C₂₀H₁₆Br₂ [#2] (external pressure of 1.5 GPa) was studied in r²SCAN+D3(BJ)+SOC, where its calculated E_gap equals 3.08 eV. Within mBEEF, Ni₂AgCu₆Sn₃ [#44] (external pressure of 20 GPa) is found to have a calculated E_gap of 0.00 eV. Ti3Pt3Ge2Si [Imm2] (+1.6% biaxial strain in the (001) plane, other dimensions held) was studied in WC, where its calculated E_gap equals 0.82 eV. Al₃B₄P₅As₂ [#44] (-1.5% (010) biaxial strain) was studied in HSE06, where its calculated E_gap equals 0.16 eV. Within HSE06, ZrPb [#141] is found to have a calculated E_gap of 0.00 eV. YbIrIn₅ [#123] was studied in PBEsol (remark: 4f levels left out), where its calculated E_gap equals 0.00 eV. HfTiSe2Te2 [P3m1] was studied in r²SCAN+D3(BJ), where its calculated E_gap equals 0.00 eV. Cd₂STe [#26] was studied in WC, where its calculated E_gap equals 0.57 eV. SnGe₄C [#8] (-0.5% [001] uniaxial strain) was studied in MS0, where its calculated E_gap equals 0.00 eV. HfCu₄Cd [#216] was studied in PBEsol, where its calculated E_gap equals 0.00 eV. Within r²SCAN, BaLa₂O₄ [#63] (+0.75% [100] uniaxial strain) is found to have a calculated E_gap of 3.08 eV. Within LAK, Zr₂Au₄Cd₃ [#164] is found to have a calculated E_gap of 0.00 eV. BaTl₂Se₂O₈ [#166] was studied in HSE06, where its calculated E_gap equals 5.48 eV. Within HSE06, YScGa₂O₆ [#147] is found to have a calculated E_gap of 4.64 eV. L10 CoPt [P4/mmm] (-0.5% uniaxial strain along [001]) was studied in HSE06, where its calculated E_gap equals 0.00 eV. Experimentally, unstrained CoPt (phase not stated) has a band gap of 0 eV (metallic, no gap). Within r²SCAN-L, TiRuIr₂Si₅ [#156] is found to have a calculated E_gap of 0.00 eV. Within LDA, SrCuO6I [P312] is found to have a calculated E_gap of 0.00 eV. Within vdW-DF2, stannite Cu₂HgSnSe₄ [#121] (+2.4% (001) biaxial strain) is found to have a calculated E_gap of 0.00 eV. Experimentally, unstrained Cu2HgSnSe4 (tetragonal, I-42m) has a band gap of 0.17 eV. V₆CrOsRu₄ [#71] was studied in LDA, where its calculated E_gap equals 0.00 eV. Ca₄Ti₃O₁₀ [#139] (external pressure of 20 GPa) was studied in SCAN, where its calculated E_gap equals 2.47 eV. Within PBEsol+D3(BJ), CBrN [I4mm] (at 4 GPa) is found to have a calculated E_gap of 3.13 eV. Within r²SCAN, magnesium metagermanate [#61] (-2.25% (001) biaxial strain, out-of-plane dimension fixed) is found to have a calculated E_gap of 4.05 eV. Experimentally, unstrained MgGeO3 (Pbca) has an optical gap of 5.68 eV (polycrystal, 295 K, diffuse reflectance). Sn₃S₂Se₂Te₂ [#156] was studied in TM, where its calculated E_gap equals 0.00 eV. Sc₃CrHf₃N₈ [#166] was studied in HSEsol, where its calculated E_gap equals 0.00 eV. Cd₃In [#221] (+2.4% (001) biaxial strain, out-of-plane dimension fixed) was studied in r²SCAN, where its calculated E_gap equals 0.00 eV. epsilon-iron monosilicide was studied in M06-SX, where its calculated E_gap equals 2.04 eV. When it is measured, the band gap is 0.06 eV (ε, B20). C16H11ClO [P1] was studied in CAM-B3LYP, where its calculated E_gap equals 5.78 eV. Within HSE12s, Ir₇Ni₅ [#25] (lattice parameters set to Co₇Ni₅ values) is found to have a calculated E_gap of 0.00 eV. Nd₂CoO₄ [#139] was studied in HSE06 (remark: doubtful: the run may have ended in a false, metastable or unconverged electronic or spin state), where its calculated E_gap equals 0.00 eV. Within HSE06, Rh₂Al₃ [#164] is found to have a calculated E_gap of 0.00 eV. Zr2Co2Cu [C2/c] was studied in HSE06, where its calculated E_gap equals 0.00 eV. Na₆H₂ClF₃ [#8] was studied in HSE06, where its calculated E_gap equals 4.73 eV.